{"formula": "Ga5AlN6", "sg": "Cm", "case": "-1.2% biaxial strain in the (001) plane", "xc": "HSE06@PBE", "calculated minimum direct band gap [eV]": 3.659}
{"formula": "Ga4PAs3", "sg": "R3m", "case": "-0.5% biaxial strain in the (0001) plane", "xc": "PBEsol+D3", "calculated minimum direct band gap [eV]": 0.518, "measured": "Ga4PAs3 (alloy, F-43m): band gap 1.72 eV (film, photoluminescence)"}
{"formula": "Rb2Te (rubidium telluride)", "sg": "Fm-3m", "case": "lattice parameters set to K2Te values", "xc": "PBE0@PBE", "calculated minimum direct band gap [eV]": 3.912}
{"formula": "YTaO4 (yttrium tantalate)", "sg": "P21", "case": "+1% biaxial strain in (010), no Poisson relaxation", "xc": "HSE06@PBE", "calculated minimum direct band gap [eV]": 5.287, "measured": "unstrained YTaO4 (C2/c): optical gap 5.0 eV (single crystal, absorption edge from Tauc plots of polarized transmittance)"}
{"formula": "Zn2Sc2O5", "sg": "P63/mmc", "case": "(11-20) biaxial strain, ε = -2.25%", "xc": "DFT-PBEsol", "calculated minimum direct band gap [eV]": 2.469}
{"formula": "MgSnSe2", "sg": "Pmn21", "xc": "HSE06@PBE", "remark": "doubtful: the cell's symmetry or starting geometry may have kept it from a lower structure", "calculated minimum direct band gap [eV]": 1.426}
{"formula": "ScTaO4", "sg": "P21/c", "case": "on the lattice of YTaO4", "xc": "DFT-HSE06", "calculated minimum direct band gap [eV]": 3.965}
{"formula": "AlSc2Ga3N6", "sg": "P3m1", "xc": "vdW-DF2", "calculated minimum direct band gap [eV]": 1.862}
{"formula": "HfSnSi2O8", "sg": "I-4m2", "case": "(001) biaxial strain, ε = -1.5%", "xc": "PBE0@PBE", "calculated minimum direct band gap [eV]": 5.734}
{"formula": "YInAlN3", "sg": "I4mm", "case": "under 2.5 GPa", "xc": "PBE0@PBE", "calculated minimum direct band gap [eV]": 2.791}
{"formula": "ordered MgSi0.5Ge0.5O3", "sg": "R3", "xc": "DFT-PBEsol", "calculated minimum direct band gap [eV]": 4.481}
{"formula": "ordered Ge0.5Si2.5N4", "sg": "R-3m", "xc": "DFT-PBEsol", "calculated minimum direct band gap [eV]": 2.367}
{"formula": "MgZnAl4O8", "sg": "F-43m", "case": "+2.4% biaxial strain in the (001) plane", "xc": "HSE06@PBE", "calculated minimum direct band gap [eV]": 5.920}
{"formula": "Ba2NF", "sg": "P-3m1", "xc": "GW (G0W0 from PBE)", "calculated minimum direct band gap [eV]": 2.310}
{"formula": "LaLuO3", "sg": "P3m1", "xc": "DFT (LDA)", "calculated minimum direct band gap [eV]": 4.409, "measured": "LaLuO3 (Pnma): optical gap 5.6 eV (at an unstated temperature, on a single crystal)"}
{"formula": "ordered Sc0.75In0.25N", "sg": "Pm-3m", "case": "under 10 GPa", "xc": "DFT-HSE06", "calculated minimum direct band gap [eV]": 1.709}